| Compound | Symmetry | Case | measured | Theory | Result |
|---|---|---|---|---|---|
| yttrium sulfofluoride | P6_3/mmc | - | volume = 19.75 Å³/atom (diffraction) | r2SCAN+rVV10 | volume 19.6 Å³/atom |
| copper mercury aluminum sulfide CuHg2AlS4 | I-4 | - | - | an optimally tuned hybrid (PBE-based) | tuned share of exact exchange at short range 26.8 %; spread of the Wannier function that it's tuned on 2.42 Å² |
| barium zinc oxide BaZn2O3 | Cmc2_1 | (310) face | - | r2SCAN+rVV10 | surface energy 1.07 J/m2 |
| nitratine (nitrate of soda) | R-3c | - | - | HSE06 | net moment 0.00 μB/atom |